DFT results

ZrNbP2 (R3m) by SCAN => N(E) within ~0.2 eV of E_F 0.556 states/eV per atom, average Fermi velocity 4.238 10⁵ m/s
SnGeTe (P4/nmm) by HSE06 => K_0 33 GPa
ordered Cs0.25K0.75Cl (Cmmm), +3% biaxial strain in the (010) plane by r²SCAN => min. optical phonon freq. at Γ (imag. as negative) 43.62 cm⁻¹
ordered AlP0.4As0.6 (I-4m2), at 3 GPa by r2SCAN+D4 (remark: without LO-TO splitting) => maximum zone-center phonon frequency (no LO-TO splitting) 471 cm⁻¹
Pb3Hg5S6Se2 (P3m1), on the lattice of Cd3Hg5S6Se2 by r²SCAN => min. optical phonon freq. at Γ (imag. as negative) -45.80 cm⁻¹
La4Ti3O12 (R-3), +0.75% biaxial strain in the (0001) plane by r²SCAN => calculated E_gap 3.37 eV; vs measured: unstrained La4Ti3O12 (R-3): band gap 3.95 eV (powder, diffuse reflectance onset)
Lu2PdAg (P4/mmm) by MS1 => formation energy per atom -0.69 eV/atom
Cu2InGaO4 (C2/m) by GGA-PBEsol (remark: doubtful) => average high-frequency dielectric constant 5.670, lattice thermal conductivity at 300 K, averaged over x, y and z 15.68 W m-1 K-1, mean phonon thermal conductivity κ_ph at 300 K, excluding phonon-isotope scattering 15.81 W m-1 K-1, orientationally averaged refractive index in the long-wavelength limit 2.381
ordered SrS0.25Se0.75 (P4/mmm) by SevenNet-l3i5 (machine-learned potential) => min. optical phonon freq. at Γ (imag. as negative) 44.62 cm⁻¹
Ti4Mo (R-3m) by GGA-PBEsol => calculated E_gap 0.00 eV
KLi2AsBr6 (R-3) by PET-OMat-S (machine-learned potential) => Hill shear modulus 6.41 GPa, aggregate Young's modulus Y (VRH) 16.35 GPa, elastic constant C11 29.46 GPa, elastic constant C12 9.37 GPa, elastic constant C13 5.24 GPa, elastic constant C33 16.17 GPa
CaO2 (C2/c), +2% uniaxial strain along [010] by HSE06 => calculated min. direct gap 5.339 eV